## NbNiPt (C2/c, No. 15), +4.5% biaxial strain parallel to (001)
HSE06 hybrid DFT results
computed band gap: 0.00 eV

## ordered Ga0.5Al0.5P (C2/m, No. 12)
r²SCAN+D3(BJ) results
lowest optical phonon at the zone centre (negative if imaginary): 78.69 cm⁻¹

## half-Heusler HfRhAs
DFT (PBEsol) results
formation energy: -0.96 eV/atom

## B7NAs6 (R3, No. 146)
PET-OMat-S (machine-learned potential) results
bulk modulus: 147 GPa

## HfTiRu2 (Fm-3m), +1.2% biaxial strain in the (001) plane
mBEEF results
remark: doubtful
mean Fermi velocity: 5.306 10⁵ m/s

## orthorhombic LaGaO3, -1.5% biaxial strain parallel to (001)
r2SCAN meta-GGA results
volume: 11.6 Å³/atom
measured: unstrained LaGaO3 (Pnma): volume = 11.78 Å³/atom (diffraction)

## WRu5N3 (P3m1, No. 156)
HSE06 hybrid DFT results
density of states within about 0.2 eV of the Fermi level: 0.658 states/eV per atom

## BaSr2Y (P4/mmm, No. 123)
rMS-RPBEl results
density of states within about 0.2 eV of the Fermi level: 1.315 states/eV per atom
mean Fermi velocity: 1.809 10⁵ m/s

## AgTlGeF6 (P312, No. 149), -1.5% biaxial strain parallel to (0001)
r2SCAN meta-GGA results
remark: without LO-TO splitting
highest zone-center phonon: 601 cm-1

## LaYS3 (Cmcm)
DFT (PBEsol) results
remark: doubtful
static dielectric constant: 19.1

## RuWO5 (I4mm, No. 107)
r2SCAN meta-GGA results
remark: doubtful
lowest optical phonon at the zone centre (negative if imaginary): -162.9 cm⁻¹

## PdSi2 (I4/mcm, No. 140), lattice fixed to that of CoSi2
DFT-LDA results
density of states within about 0.2 eV of the Fermi level: 0.227 states/eV per atom

## stannite Cu2CdSiTe4 (I-42m, No. 121), under uniaxial strain of -3% in the [100] direction
HSE06 hybrid DFT results
volume: 28.1 Å³/atom

## CsKScBiTe4 (P2/m, No. 10)
PET-MAD-S 1.6 (machine-learned potential) results
formation energy: -1.12 eV/atom

## Ba4Hf3O10 (I4/mmm, No. 139), at p = 4 GPa
r2SCAN meta-GGA results
static dielectric constant: 28.2

## MoAl (Fd-3m, No. 227)
vdW-DF3-opt1 results
volume: 14.8 Å³/atom

## BaLaAg2Sb2 (P-3m1, No. 164)
vdW-DF3-opt2 results
remark: doubtful: it includes the strain energy of another functional's geometry
formation energy: -0.78 eV/atom

## chalcopyrite BeSiN2 (I-42d), at 5 GPa
DSH results
computed smallest direct gap: 5.722 eV

## YScCS (R3m)
MS-PBEl results
remark: doubtful: the gap is so narrow that the bands may be crossed or inverted
computed smallest direct gap: 0.542 eV

## trigonal BaSi2
r2SCAN meta-GGA results
resistivity times mean free path, ρλ (in the basal plane): 26.58 10⁻¹⁶ Ω m²
resistivity times mean free path, ρλ (along c): 36.01 10⁻¹⁶ Ω m²

## WMo2Ni (I4/mmm, No. 139)
DFT (PBEsol) results
bulk modulus: 267 GPa

## Cs4Au2PAs (Amm2)
MS1 results
formation energy: -0.52 eV/atom

## ordered InP0.6As0.4 (I-4m2, No. 119)
r2SCAN meta-GGA results
electron effective mass: 0.04 m_e

## SnAs3 (Pmm2)
r2SCAN meta-GGA results
density of states within about 0.2 eV of the Fermi level: 0.356 states/eV per atom